1. orthorhombic perovskite BaTiO3, (001) biaxial strain, ε = -0.5%: rigid-ion Morse (force field) (remark: doubtful) volume per atom 12.7 Å³/atom [measured: unstrained BaTiO3 (Amm2): volume 12.87 Å³/atom (diffraction)]
2. Sn2Ge3Pb7 (P3m1): rSCAN formation energy per atom 0.23 eV/atom
3. orthorhombic TaVO5 (Pmn2_1), (010) biaxial strain, ε = -0.8%: PET-OMAD-S+D3(BJ) (machine-learned potential) (remark: without LO-TO splitting) highest-frequency Γ mode without LO–TO splitting 1026 cm⁻¹
4. L12 PdCu3 (Pm-3m), (001) biaxial strain, ε = +2%: r2SCAN (remark: without LO-TO splitting) highest-frequency Γ mode without LO–TO splitting 240 cm⁻¹
5. InSbSeTe2, sheet, +1% biaxial strain in its plane: PBE E_strain 1.094 meV per atom, average in-plane stress σ2D (+ tensile, − compressive) 0.742 N/m
6. LaPt5 (P6/mmm): PBE electronic DOS in a window of about ±0.2 eV centered on the Fermi energy 0.717 states/eV per atom
7. tetragonal TlGaBi2 (P4/mmm): PBEsol formation energy per atom 0.04 eV/atom
8. monoclinic Cd3AlGaSnO8 (Cm), (010) biaxial strain, ε = -2%: PBE volume per atom 12.8 Å³/atom
9. GeP, sheet, +0.75% biaxial strain in its plane: WC E_vac − E_CBM 4.01 eV
10. InScO3 (C2/m): SevenNet-l3i5 (machine-learned potential) volume per atom 13.1 Å³/atom
11. trigonal Ga2AlAs3 (P3m1), (0001) biaxial strain, ε = -1.5%: PBE0 computed band-gap energy 2.26 eV
12. monoclinic SnSiS2Se2 (C2), (001) in-plane biaxial strain of +4.5%, no out-of-plane cell relaxation: HSE06@PBE computed minimum direct energy gap 2.732 eV
13. orthorhombic Lu3VO7 (C222_1): PBE+U formation energy per atom -3.58 eV/atom
14. Ge2SiC3 (Cm): PET-OMat-S (machine-learned potential) volume per atom 13.8 Å³/atom
15. trigonal MgCd2Zn3O6 (P3m1), (0001) biaxial strain, ε = +2%: MACE-MPA-0 (machine-learned potential) volume per atom 14.1 Å³/atom
16. trigonal Mo3ReS4Se4 (P3m1), (0001) biaxial strain, ε = +2%: GFN1-xTB (tight binding) (remark: doubtful: it relaxed to a cell whose proportions differ from the given one's by over 8%) electronic DOS in a window of about ±0.4 eV centered on the Fermi energy 0.266 states/eV per atom, E_strain 7.234 meV per atom, mean in-plane stress (negative in compression) 3.139 GPa